Task: estimate the r²SCAN+D3(BJ)-ATM result for MoSiGe (space group P3212).
Answer: atomic volume 14 Å³ per atom

Q: What does DFT (PBEsol) give for SrMoO4 (space group P21/m)?
A: The enthalpy of formation is -2.5 eV atom⁻¹.
When SrMoO4 (I41/a) is measured, the formation enthalpy is -1549 kJ/mol (298 K, Kubaschewski's thermochemical tables).

Task: estimate the GFN1-xTB (tight binding) result for B2AsP (space group P3m1) (3 + 3 superlattice).
Answer: atomic volume 13 Å³ per atom

Task: estimate the GFN1-xTB (tight binding) result for SbB4P3As2 (space group R3m) (at 6 GPa).
Answer: atomic volume 14 Å³ per atom

Task: estimate the DFT (PBEsol) result for MgIn2Se3S (space group P1, triclinic).
Answer: longitudinal sound velocity v_l (polycrystalline) 3.268 km s⁻¹, transverse sound velocity v_t of the polycrystalline aggregate 1.815 km s⁻¹ and Debye characteristic temperature from elastic data 200.3 K

Q: What does HSE06 hybrid DFT give for Nb3Al5As (space group C2, monoclinic)?
A: The enthalpy of formation is -0.4 eV atom⁻¹.

Task: estimate the HSE06 hybrid DFT result for YAgS2 (space group P-3m1) (on the lattice of YAgSe2).
Answer: calculated minimum vertical band gap 3.194 eV

Q: What does optB86b-vdW give for IrAsTe (space group Pmn21)?
A: The enthalpy of formation is -0.4 eV atom⁻¹.

Task: estimate the PET-OMAD-S (machine-learned potential) result for LaPtP (space group P-6m2).
Answer: enthalpy of formation -1.4 eV atom⁻¹

Task: estimate the SOGGA11-X result for InAl2P2Sb (space group Cm) (+1.2% uniaxial strain along [100]).
Answer: calculated electronic band gap 3.4 eV

Q: What does DFT (PBEsol) give for CuBTe2 (space group I-42d, tetragonal) (remark: doubtful)?
A: The ε_∞ (isotropic average) is 12.41 and the mean long-wavelength refractive index is 3.523.

Task: estimate the DFT (PBEsol) result for HfSi2GeO8 (space group Cmm2, orthorhombic) (under 4.5 GPa) (remark: doubtful: two programs disagree under PBEsol).
Answer: lowest optical-branch frequency at the BZ center (negative for an imaginary mode) 18.52 1/cm

Q: What does DFT (PBEsol) give for Cu2In2Sn (space group P-3m1, trigonal)?
A: The atomic volume is 20 Å³ per atom.

Task: estimate the HSE06+D3(BJ) result for SnS2 (space group R-3m, rhombohedral).
Answer: calculated minimum vertical band gap 2.275 eV
In the lab, SnS2 (CdI2 type (C6), P-3m1) shows a smallest direct gap of 2.88 eV (direct transition, optical absorption).

Task: estimate the DFT (PBEsol) result for Cd4SO3 (space group P63mc).
Answer: ω_max(Γ) of the simulation cell 456.7 1/cm, energy of mixing ΔE_mix (reference states: CdS and CdO, both in space group P63mc) 23.43 meV/atom, VRH shear modulus G 15.21 GPa, VRH Young's modulus 43.22 GPa, single-crystal elastic constant C11 109.8 GPa and single-crystal elastic constant C12 81.18 GPa

Task: estimate the HISS result for BSeCl (space group Amm2).
Answer: calculated electronic band gap 3.3 eV

Q: What does WC give for Sc3O (space group P6322, hexagonal)?
A: The calculated electronic band gap is 0.0 eV.

Q: What does DFT (PBEsol) give for LaTaAs (space group P4/nmm)?
A: The atomic volume is 22 Å³ per atom.

Task: estimate the DFT-LDA result for TiNbCoSi2 (space group I-4m2) (at 2.5 GPa).
Answer: magnetic moment 0.3 μ_B/atom

Q: What does PET-OMat-S (machine-learned potential) give for InGa2PAs2 (space group Cm, monoclinic)?
A: The Debye characteristic temperature from elastic data is 301.4 K.

Task: estimate the DFT (PBEsol) result for SrCuGaN (space group P4/nmm, tetragonal).
Answer: VRH shear modulus G 36.20 GPa, VRH Young's modulus 95.06 GPa, single-crystal elastic constant C11 119.3 GPa, single-crystal elastic constant C12 60.14 GPa, single-crystal elastic constant C13 63.30 GPa and single-crystal elastic constant C33 158.6 GPa

Q: What does HSE06 hybrid DFT give for rutile MgF2?
A: The calculated electronic band gap is 9.4 eV.
Experiment gives it a band gap of 12.0 eV.

Task: estimate the MS1 result for TaIrCoAl (space group R3m, rhombohedral).
Answer: conduction-band effective mass 0.29 m_0

Q: What does DFT-LDA give for Ba2MgO2Cl2 (space group C2/m, monoclinic)?
A: The conduction-band effective mass is 0.37 m_0.

Q: What does HSE06 hybrid DFT give for Sn2Si2CGe3 (space group Amm2, orthorhombic)?
A: The atomic volume is 21 Å³ per atom.

Task: estimate the DFT (PBEsol) result for MgNb2O6 (space group C2/m, monoclinic).
Answer: bulk elastic modulus 112 GPa

Task: estimate the HSEsol result for TiOsCoGa (space group F-43m, cubic) (remark: doubtful).
Answer: calculated electronic band gap 0.6 eV

Task: estimate the r²SCANh+SOC result for Cd4PbTe5 (space group R3m, rhombohedral).
Answer: calculated electronic band gap 1.3 eV

Q: What does r2SCAN meta-GGA give for BaAgIBr2 (space group C2/m)?
A: The conduction-band effective mass is 0.35 m_0.

Task: estimate the MACE-MPA-0+D3(BJ) (machine-learned potential) result for YInSe3 (space group R3m).
Answer: atomic volume 29 Å³ per atom

Q: What does Stillinger-Weber (force field) give for HgSe (space group Pmmn, orthorhombic)?
A: The atomic volume is 32 Å³ per atom.
When HgSe (F-43m) is measured, the volume is 27.98 Å³/atom (diffraction).

Q: What does SevenNet-0 (machine-learned potential) give for LaErIr2Al (space group C2, monoclinic)?
A: The ω_max(Γ) of the simulation cell is 277.5 1/cm.